First-principles data

Compound  Space group  experimental value  Theory  Remark  Result
InPS₄  I-4, No. 82  band gap 3.44 eV  hybrid DFT (HSE06)  -  theoretical band gap 3.6 eV
cubic BP  -  a = 4.538 Å (zinc blende, single crystal, 100 K, single-crystal XRD)  optB86b-vdW  -  lattice constant a 4.545 Å
lithium strontium aluminum fluoride (LiSrAlF₆)  P-31c, No. 163  -  revPBE+D3  -  volume 13 Å³ per atom
cesium gadolinium mercury selenide (CsGdHgSe₃)  Cmcm, No. 63  -  rev-vdW-DF2  in its own antiferromagnetic order  magnetic moment 0.0 μB per atom
half-Heusler BiPtLu  -  -  HSE06, corrected for spin-orbit coupling  -  formation energy -1.1 eV per atom
manganese tungsten oxide (MnWO₄)  P2/c, No. 13  -  BEEF-vdW  -  elastic constant C33 239 GPa; elastic constant C44 51.4 GPa; elastic constant C66 20.9 GPa
K₂B₄O₇  P-1, No. 2  -  HSE06+D3  -  theoretical band gap 6.7 eV
calcium iridium oxide (CaIrO₃)  Cmcm, No. 63  saturation moment per atom 0.008 μB (polycrystal, 5 K, SQUID magnetometry)  LAK  in its own antiferromagnetic order  magnetic moment 0.0 μB per atom